{"compound": "orthorhombic silver metaniobate", "space_group": "Cmcm", "system": "uniaxial strain ∥ [001]: +1%", "method": "HSE06@PBE", "calculated Eg (direct) [eV]": 2.890, "experiment": "AgNbO3 (Pbcm): optical gap = 2.8 eV (roughly, at an unstated temperature, by optical absorption, on a polycrystal)"}
{"compound": "tetragonal Y2PCl3", "space_group": "P4/mmm", "system": "+1.5% biaxial strain parallel to (100), zero out-of-plane strain", "method": "PBEsol", "remark": "doubtful", "electronic DOS in a window of about ±0.2 eV centered on the Fermi energy [states/eV per atom]": 0.243}
{"compound": "tetragonal HfSi5N8", "space_group": "I-4", "method": "revPBE", "calculated bandgap energy [eV]": 3.51}
{"compound": "orthorhombic Pb3HfNb2O9", "space_group": "Cmmm", "system": "under biaxial strain of -1% in the (001) plane", "method": "WC", "electronic DOS in a window of about ±0.4 eV centered on the Fermi energy [states/eV per atom]": 0.303, "E_strained − E_unstrained [meV/atom]": 3.350, "mean in-plane stress σ∥ (positive = tensile) [GPa]": -4.184}
{"compound": "monoclinic Ni3Cu3Sn2", "space_group": "Pm", "system": "uniaxial strain ∥ [100]: -2%", "method": "rev-vdW-DF2", "electronic DOS in a window of about ±0.2 eV centered on the Fermi energy [states/eV per atom]": 0.485}
{"compound": "YAlN2", "space_group": "R-3m", "system": "on the lattice of InAlN2", "method": "LDA", "calculated bandgap energy [eV]": 0.16}
{"compound": "hexagonal In2GaAlO6", "space_group": "P-6m2", "method": "PBEsol", "lattice parameter a [Å]": 3.293, "unit cell dimension c [Å]": 11.98, "volumetric mass density [g/cm³]": 6.230, "average nearest-neighbour interatomic distance [Å]": 1.964, "min. Ga–1NN distance [Å]": 1.901, "first-shell Ga bond distance (max.) [Å]": 1.973}
{"compound": "rhombohedral Ag2Cu3", "space_group": "R-3m", "method": "SevenNet-l3i5 (machine-learned potential)", "remark": "without LO-TO splitting", "top zone-centre optical mode [cm^-1]": 247}
{"compound": "tetragonal Ge2ZrTiO6", "space_group": "P4/mmm", "method": "r2SCAN", "electron band mass [m_0]": 0.28}
{"compound": "hexagonal Bi2InGaO6", "space_group": "P-6m2", "method": "PBEsol", "electron band mass [m_0]": 0.38}
{"compound": "rhombohedral NaBiZr2O6", "space_group": "R3", "system": "under biaxial strain of +2% in the (10-10) plane", "method": "PBEsol", "cell volume per atom [Å³ per atom]": 13.9}
{"compound": "monoclinic In2Al2As3Sb", "space_group": "Pm", "method": "PBEsol+D3(BJ)", "ΔHf [eV per atom]": -0.16}
{"compound": "orthorhombic W2Si3Ge", "space_group": "Amm2", "method": "AM05", "remark": "doubtful", "electronic DOS in a window of about ±0.2 eV centered on the Fermi energy [states/eV per atom]": 0.105}
{"compound": "orthorhombic CaPbTi2O6", "space_group": "Pmm2", "system": "external pressure of 2.5 GPa", "method": "PBE", "remark": "doubtful", "mh* (harmonic average over directions) [m_0]": 1.415}
{"compound": "Sr2RuSnO6", "space_group": "I4/m", "system": "+0.75% uniaxial strain along [110]", "method": "PBE", "remark": "not the ground state", "electronic DOS in a window of about ±0.2 eV centered on the Fermi energy [states/eV per atom]": 0.401, "spin polarization around the Fermi energy [%]": -99.59, "largest atomic spin magnetic moment [μB]": 1.415, "E_strained − E_unstrained [meV/atom]": 0.259, "axial stress under uniaxial loading (tensile positive) [GPa]": 1.383}
{"compound": "monoclinic Cu2VSiO5", "space_group": "P2_1", "method": "PBE+U", "largest atomic spin magnetic moment [μB]": 1.860}
{"compound": "hexagonal lanthanum sesquioxide", "space_group": "P6/mmm", "method": "GW (G₀W₀@PBEsol)", "calculated Eg (direct) [eV]": 3.257, "experiment": "La2O3 (C-form, Ia-3): optical gap = 5.6 eV (film, onset of strong absorption, UV absorption edge)"}
{"compound": "IrCu2", "space_group": "I4/mmm", "system": "-1% biaxial strain in the (110) plane", "method": "PBEsol", "cell volume per atom [Å³ per atom]": 12.2}
{"compound": "FePtNi6", "space_group": "Pmm2", "method": "r2SCAN", "electronic DOS in a window of about ±0.2 eV centered on the Fermi energy [states/eV per atom]": 1.085, "spin polarization around the Fermi energy [%]": -73.61, "largest atomic spin magnetic moment [μB]": 3.175}
{"compound": "wurtzite InN", "space_group": "P63mc", "system": "+0.75% biaxial strain in the (10-10) plane", "method": "PBEsol", "E_strained − E_unstrained [meV/atom]": 1.073, "mean in-plane stress σ∥ (positive = tensile) [GPa]": 1.607}
{"compound": "trigonal Ge7Si", "space_group": "P3m1", "system": "uniaxial strain ∥ [11-20]: -1.5%", "method": "PBEsol", "cell volume per atom [Å³ per atom]": 22.3}
{"compound": "monoclinic Co3NiSi8", "space_group": "C2/m", "method": "r2SCAN", "electronic DOS in a window of about ±0.4 eV centered on the Fermi energy [states/eV per atom]": 0.262}
{"compound": "rhombohedral In3GaP4", "space_group": "R3m", "method": "PET-OMat-S (machine-learned potential)", "remark": "without LO-TO splitting", "top zone-centre optical mode [cm^-1]": 345}
{"compound": "orthorhombic ZrNbSi4", "space_group": "Amm2", "method": "SCAN", "remark": "doubtful: it includes the strain energy of another functional's geometry", "ΔHf [eV per atom]": -0.48}